Calculated properties

Calculations on Cd2Nb2O7 [Fd-3m] with HSE06 yield a calculated Eg of 3.6 eV.
With r2SCAN, we obtain for rhombohedral ZnGeF6 [R-3] a calculated Eg of 5.5 eV.
With HSE06, we obtain for Ag8Ta3Nb4AsO24 [I4/mmm] a calculated Eg of 2.7 eV.
Calculations on rhombohedral Sr2La2O5 [R-3m] with r2SCAN yield a calculated Eg of 4.0 eV.
Calculations on monoclinic Hg2Mo2O7 [P2/c] with HSE06 yield a calculated Eg of 3.2 eV.
Calculations on monoclinic BaAs2 [Pc] with r2SCAN yield a calculated Eg of 0.6 eV.
With DD-RSH-CAM with spin-orbit coupling, we obtain for tetragonal Na4OBr2 [I4/mmm] a calculated Eg of 5.7 eV.
With r²SCAN+rVV10, we obtain for monoclinic Sc5O2 [C2/c] a calculated Eg of 0.0 eV.
With HSE06, we obtain for monoclinic BaPd2S4 [P2_1/m] a calculated Eg of 1.8 eV.
With HSE06, we obtain for double perovskite Ca2AlNbO6 a calculated Eg of 5.1 eV.
Calculations on orthorhombic Ca2PbO4 [Pbam] with HSE06 yield a calculated Eg of 2.8 eV. Measurements on it find a band gap of 2.94 eV (orthorhombic, powder).
Calculations on orthorhombic Sr23Hf4VO32 [Cmmm] with r²SCAN0 yield a calculated Eg of 4.4 eV.
With HSEsol, we obtain for ScAl31Sb16P16 [C2] a calculated Eg of 1.7 eV.
With GW (G0W0@r²SCAN), we obtain for orthorhombic SiS [Cmc2_1] a calculated Eg of 1.2 eV.
With HSE06, we obtain for CoGe53 [F-43m] a calculated Eg of 0.0 eV.
Calculations on monoclinic Nb2OF8 [C2/m] with r2SCAN yield a calculated Eg of 3.6 eV.
Calculations on ZrGeO4 [I41/a] with HSE06 yield a calculated Eg of 5.8 eV.
Calculations on tetragonal In2AsS [P4/mmm] with r²SCANh yield a calculated Eg of 0.0 eV.
Calculations on orthorhombic Cd2BeO3 [Cmc2_1] with HSE06 yield a calculated Eg of 2.1 eV.
With r²SCANh, we obtain for monoclinic Ti15TcS32 [Cm] a calculated Eg of 0.5 eV.
With HSE06, we obtain for inverse spinel NiFe2O4 [Imma] a calculated Eg of 2.6 eV.
With DD-RSH-CAM, we obtain for monoclinic Ba3Nd4O9 [Cc] (remark: 4f levels left out) a calculated Eg of 6.0 eV.
With HSEsol, we obtain for Ag8In8Te15Se [C2] a calculated Eg of 0.9 eV.
Calculations on orthorhombic Ba2Pd8As [Amm2] with r2SCAN yield a calculated Eg of 0.0 eV.
With DD-r²SCANH with spin-orbit coupling, we obtain for monoclinic AgCdAlTe3 [Cm] a calculated Eg of 1.5 eV.
Calculations on tetragonal Ga4SnSb2S [I-42m] with HSE06 yield a calculated Eg of 0.7 eV.
With r2SCAN, we obtain for tetragonal ZrMoAl6 [P4/mmm] a calculated Eg of 0.0 eV.
With r²SCAN0, we obtain for orthorhombic MnSn8Ge7F48 [Fmmm] a calculated Eg of 3.3 eV.
Calculations on Ca4V2O9 [P-3c1] with DD-RSH-CAM yield a calculated Eg of 5.2 eV.
With HSE06, we obtain for monoclinic Mg4InAl3Cr4S16 [P2/m] a calculated Eg of 2.6 eV.
With r2SCAN, we obtain for hexagonal CaCdGe [P-62m] a calculated Eg of 0.0 eV.
Calculations on orthorhombic Cu2MgSiS4 [Pmn2_1] with DD-r²SCANH with spin-orbit coupling yield a calculated Eg of 3.5 eV. When it is measured, the band gap is 3.2 eV (orthorhombic).